r2SCAN gives ordered Ta0.5Nb0.5Ru2Pt in I4/mmm a volume of 14.8 Å³ per atom. rigid-ion Morse (force field) predicts that rhombohedral TiBaO3 (+2% biaxial strain parallel to (10-10)) (remark: doubtful) has a volume of 13.2 Å³ per atom. As measured, unstrained TiBaO3 (R3m) has a volume of 12.83 Å³/atom (diffraction). r2SCAN gives BiMgK in P4/nmm a volume of 33.7 Å³ per atom. r²SCAN-L predicts that Mg5CaAs4 in P-3m1 (-1.5% biaxial strain parallel to (10-10)) has a volume of 21.5 Å³ per atom. PET-OMat-S (machine-learned potential) predicts that Sn2Si2CGe3 in Pmm2 has a volume of 21.9 Å³ per atom. r²SCAN+D3(BJ) gives HgNa2Se2 in I4/mmm a volume of 28.5 Å³ per atom. PBEsol predicts that WLuSr2O6 in C2/m has a volume of 13.4 Å³ per atom. SevenNet-l3i5 (machine-learned potential) gives NaRb2P in P6_3/mmc a volume of 34.7 Å³ per atom. N12 predicts that NbGaF6 in Fm-3m has a volume of 22.8 Å³ per atom. TM predicts that TaGeAs in I4mm has a volume of 16.0 Å³ per atom. OFR2 gives ordered AgAlS0.5Se1.5 in C2 (+3.6% axial strain in the [100] direction) a volume of 23.4 Å³ per atom. r²SCAN+rVV10 gives Hf2Ir2BiSb in P-4m2 a volume of 21.2 Å³ per atom. SCAN predicts that NiLa3O in Pm-3m has a volume of 24.1 Å³ per atom. r²SCAN+SOC gives GaZnZr4 in I422 a volume of 20.1 Å³ per atom. LDA predicts that rhombohedral WS2 (+2.4% axial strain in the [1-100] direction) has a volume of 17.1 Å³ per atom. In experiments on unstrained WS2 (R3m), the volume is 17.74 Å³/atom (diffraction). r²SCAN+rVV10 gives YK2O6I in Fm-3m a volume of 13.7 Å³ per atom.